Task: estimate the r2SCAN meta-GGA result for tetragonal AgBiCr₄O₁₄ (I4, No. 79).
Answer: volume 14.7 Å³/atom
When AgBiCr4O14 (I4) is measured, the volume is 14.67 Å³/atom (diffraction).

Task: estimate the r2SCAN meta-GGA result for tetragonal TaN (I4₁md, No. 109).
Answer: volume 10.8 Å³/atom
Experimentally, TaN (P6/mmm) has a volume of 11.28 Å³/atom (diffraction).

Task: estimate the r2SCAN meta-GGA result for monoclinic B₃AsO₆ (C2, No. 5).
Answer: volume 10.7 Å³/atom

Q: What does r2SCAN+U give for CaV4O6 (P21/m)?
A: The volume is 10.5 Å³/atom.

Task: estimate the r2SCAN+rVV10 result for tetragonal AgGaGeSe₄ (I4̄, No. 82).
Answer: volume 24.8 Å³/atom

Task: estimate the r2SCAN meta-GGA result for orthorhombic YScS₃ (Pnma, No. 62).
Answer: volume 21.3 Å³/atom

Task: estimate the r2SCAN meta-GGA result for rhombohedral SrTi(BO₃)₂ (R3̄, No. 148).
Answer: volume 11.3 Å³/atom

Q: What does r2SCAN meta-GGA give for K3GdSi2O7 (P63/mcm)?
A: The volume is 15.8 Å³/atom.
Experimentally, K3GdSi2O7 (P63/mcm) has a volume of 15.82 Å³/atom (diffraction).

Task: estimate the r2SCAN+U result for monoclinic ScV₂O₆ (Cm, No. 8).
Answer: volume 11.2 Å³/atom

Task: estimate the r2SCAN meta-GGA result for rhombohedral In₂(CN₂)₃ (R3̄c, No. 167).
Answer: volume 14.1 Å³/atom

Q: What does r2SCAN meta-GGA give for ZnS (P3m1)?
A: The volume is 19.6 Å³/atom.
As measured, ZnS (10-layer polytype, P63mc) has a volume of 19.76 Å³/atom (diffraction).

Q: What does r2SCAN+rVV10 give for monoclinic Ga₂Te₃ (Cc, No. 9)?
A: The volume is 31.2 Å³/atom.

Task: estimate the r2SCAN meta-GGA result for rhombohedral Mg₃V₂O₈ (R3̄m, No. 166).
Answer: volume 10.9 Å³/atom

Task: estimate the r2SCAN meta-GGA result for NaO3 (Imm2).
Answer: volume 12.9 Å³/atom
When NaO3 (Imm2) is measured, the volume is 13.33 Å³/atom (diffraction).

Q: What does r2SCAN meta-GGA give for monoclinic SrRh₂As₂ (P2₁/c, No. 14)?
A: The volume is 20.2 Å³/atom.

Task: estimate the r2SCAN meta-GGA result for SiO2 (Cc).
Answer: volume 15.0 Å³/atom
When it is measured, the volume is 14.65 Å³/atom (diffraction).

Q: What does r2SCAN meta-GGA give for monoclinic Ba₂Nb₂O₇ (C2/m, No. 12)?
A: The volume is 20.4 Å³/atom.

Q: What does r2SCAN meta-GGA give for AlB2-type ZrB₂?
A: The volume is 10.3 Å³/atom.
In the lab, ZrB2 (P6/mmm) shows a volume of 10.18 Å³/atom (diffraction).

Task: estimate the r2SCAN meta-GGA result for parkerite-type Rh₃Bi₂S₂.
Answer: volume 20.1 Å³/atom

Task: estimate the r2SCAN meta-GGA result for monoclinic Ge₃Se₂S (C2/m, No. 12).
Answer: volume 21.4 Å³/atom

Q: What does r2SCAN+rVV10 give for monoclinic RuO₄ (C2/c, No. 15)?
A: The volume is 14.4 Å³/atom.

Task: estimate the r2SCAN meta-GGA result for orthorhombic BaZnO₂ (Pnma, No. 62).
Answer: volume 16.3 Å³/atom
In experiments on BaZnO2 (P3121), the volume is 17.00 Å³/atom (diffraction).

Task: estimate the r2SCAN+U result for CoMn2O4 (I41/amd).
Answer: volume 10.9 Å³/atom

Q: What does r2SCAN meta-GGA give for Ho2Mo2C3 (C2/m)?
A: The volume is 14.6 Å³/atom.
Measurements on Ho2Mo2C3 (C2/m) find a volume of 14.50 Å³/atom (diffraction).

Q: What does r2SCAN meta-GGA give for Ca6CoN5 (P63/mcm)?
A: The volume is 16.9 Å³/atom.

Q: What does r2SCAN meta-GGA give for CaF2-type NiSi₂?
A: The volume is 13.0 Å³/atom.
Measurements on it find a volume of 13.17 Å³/atom (diffraction).

Task: estimate the r2SCAN+rVV10 result for monoclinic MgPSe₂S (C2/m, No. 12).
Answer: volume 23.0 Å³/atom

Task: estimate the r2SCAN meta-GGA result for hexagonal Sr₃(BO₃)As (P6₃/mmc, No. 194).
Answer: volume 19.6 Å³/atom

Task: estimate the r2SCAN meta-GGA result for monoclinic RbCr₅S₈ (C2/m, No. 12).
Answer: volume 19.0 Å³/atom
In experiments on it, the volume is 18.40 Å³/atom (diffraction).

Q: What does r2SCAN meta-GGA give for trigonal SrBAsO₅ (P3₁21, No. 152)?
A: The volume is 12.5 Å³/atom.

Q: What does r2SCAN meta-GGA give for Na5NpO6 (C2/m)?
A: The volume is 12.8 Å³/atom.
Experiment gives it a volume of 13.07 Å³/atom (298 K, diffraction).

Task: estimate the r2SCAN+rVV10 result for orthorhombic Ba₂MnAs₂ (Ibam, No. 72).
Answer: volume 30.5 Å³/atom